Calculated properties

Crystal & Symmetry & Case & Method & Volume [Å³/atom] & expt. \\
\hline
La$_{2}$RbCsO$_{4}$ & No. 187 & +3% (0001) biaxial strain & DFT-PBEsol & 20.7 & - \\
SnHf$_{2}$S$_{4}$Te$_{2}$ & No. 8 & - & r2SCAN+D3(BJ) & 27.1 & - \\
Al$_{3}$Ga$_{2}$As$_{5}$ & No. 8 & - & GFN1-xTB (tight binding) & 22.6 & - \\
Mg$_{3}$Te$_{2}$S & No. 8 & - & HSE06+D3(BJ) & 27.6 & - \\
CdPb$_{4}$STe$_{4}$ & No. 166 & under 6 GPa pressure & DFT (r2SCAN) & 28.6 & - \\
Ag$_{3}$NO$_{3}$S & No. 161 & - & PBE0+SOC & 14.9 & Ag3NO3S (P213): volume = 15.58 Å³/atom (diffraction) \\
trigonal ordered ZrS0.5Se0.5Te & No. 156 & at 0.5 GPa & HSE06+D3(BJ) & 25.0 & - \\
Rb$_2$LiSb & Cmcm, orthorhombic & - & DFT (LDA) & 36.1 & - \\